{"formula": "ScAuIn", "sg": "No. 187", "case": "(112̄0) slab, 4.7 Å film", "xc": "HSE06 hybrid DFT", "calculated band gap [eV]": 0.00}
{"formula": "V₂MnBr₆", "sg": "No. 12", "xc": "r²SCAN+rVV10", "remark": "not the ground state", "enthalpy of formation [eV atom⁻¹]": -1.47}
{"formula": "ZrIr2", "sg": "Fd-3m", "xc": "r2SCAN meta-GGA", "V/N [Å³ per atom]": 16.8, "measured": "volume 16.61 Å³/atom (diffraction)"}
{"formula": "In2BiSe", "sg": "Fddd", "xc": "r²SCAN+rVV10", "N(E) within ~0.4 eV of EF [states/eV per atom]": 0.301}
{"formula": "PbSn2HgTe4", "sg": "P2/m", "case": "neutral Pb-on-Hg antisite, 32-atom cell", "xc": "HSE06 hybrid DFT", "N(E) within ~0.4 eV of EF [states/eV per atom]": 0.197}
{"formula": "Cu2Sb-type MnAlGe", "sg": "P4/nmm", "case": "neutral Mn vacancy, 24-atom cell, from the pure elements", "xc": "r2SCAN meta-GGA", "formation energy E_f [eV]": 0.86}
{"formula": "CrBO₄", "sg": "No. 82", "case": "(100) slab, 4.6 Å film", "xc": "DFT (PBEsol)", "net magnetic moment μ [Bohr magnetons per atom]": 0.17}
{"formula": "TaMoS3Se", "sg": "P3m1", "case": "neutral S vacancy (site 6 of 6), 36-atom cell, from the pure elements", "xc": "rVV10", "formation energy E_f [eV]": 2.94}
{"formula": "SrRuO₃", "sg": "No. 167", "xc": "HSE06 hybrid DFT", "N(E) within ~0.4 eV of EF [states/eV per atom]": 0.194, "spin polarization P close to the Fermi level [%]": -99.73, "highest spin moment of any atom [μB]": 1.276, "measured": "SrRuO3 (Pnma): ordered moment 1.4 μB (for Ru, neutron powder diffraction)"}
{"formula": "CdO", "sg": "No. 186", "case": "neutral Oᵢ, 32-atom cell, O-rich", "xc": "r²SCAN+D3(BJ)", "remark": "doubtful: it includes the strain energy of another functional's geometry", "formation energy E_f [eV]": 1.35}
{"formula": "Cu₃AsS₄", "sg": "No. 121", "case": "Sn_Cu (site 1 of 2), 1 in 12", "xc": "DFT (PBEsol)", "N(E) within ~0.4 eV of EF [states/eV per atom]": 0.393}
{"formula": "Li₂CdSb", "sg": "No. 225", "case": "(110) slab, 7.1 Å film", "xc": "r2SCAN meta-GGA", "γ_surf [J/m²]": 0.47}
{"formula": "Cu2ZrF8", "sg": "I422", "xc": "DFT (PBEsol)", "net magnetic moment μ [Bohr magnetons per atom]": 0.18}
{"formula": "InGa₃", "case": "(100)-oriented slab, about 8 Å thick ({110} on the underlying tetragonal axes), with Sn for the outermost Ga", "xc": "HISS", "WF [eV]": 4.26}
{"formula": "Rh₃Co₄", "sg": "No. 160", "xc": "DFT (PBEsol)", "N(E) within ~0.4 eV of EF [states/eV per atom]": 1.337, "spin polarization P close to the Fermi level [%]": -24.97, "highest spin moment of any atom [μB]": 1.786}
{"formula": "Nb₃AuN", "sg": "No. 166", "case": "In_Au, 1 in 7", "xc": "HSE06 hybrid DFT", "N(E) within ~0.4 eV of EF [states/eV per atom]": 0.593}
{"formula": "Ta3W4Cr", "sg": "P4/mmm", "case": "Mo substituting for W (14-fold site), 1 in 16", "xc": "DFT (PBEsol)", "N(E) within ~0.4 eV of EF [states/eV per atom]": 0.556}
{"formula": "V7Si", "sg": "I4/mmm", "case": "(100) surface, 10.5 Å film", "xc": "r2SCAN meta-GGA", "mean nearest-neighbour distance [Å]": 2.478, "distance between the top and bottom atomic planes of the slab [Å]": 8.363, "shortest nearest-neighbor distance [Å]": 2.428}
{"formula": "Mo₂SSeTe₂", "sg": "No. 8", "case": "isolated sheet, 2 layers", "xc": "SCAN+rVV10", "remark": "doubtful", "conduction band minimum below the vacuum level [eV]": 4.11}
{"formula": "In₂GaPSb₂", "sg": "No. 119", "case": "(100) slab, 6.6 Å film", "xc": "HSE06 hybrid DFT", "ionization potential [eV]": 4.91}
{"formula": "Hf₂Zr₂Zn₂In₅", "sg": "No. 6", "xc": "r2SCAN meta-GGA", "enthalpy of formation [eV atom⁻¹]": -0.33}
{"formula": "Mg₄RhPd₂Au", "sg": "No. 166", "case": "neutral Vac_Au, 32-atom cell", "xc": "DFT (PBEsol)", "N(E) within ~0.4 eV of EF [states/eV per atom]": 0.373}
{"formula": "SnGe4S3Te2", "sg": "R3m", "xc": "HSE06 hybrid DFT", "calculated minimum direct band gap [eV]": 0.452}
{"formula": "PtNi3", "sg": "I4/mmm", "case": "neutral Pt vacancy, 32-atom cell", "xc": "r2SCAN meta-GGA", "N(E) within ~0.4 eV of EF [states/eV per atom]": 1.043, "spin polarization P close to the Fermi level [%]": -72.14, "M_tot per cell [μB]": 21.86, "highest spin moment of any atom [μB]": 0.895}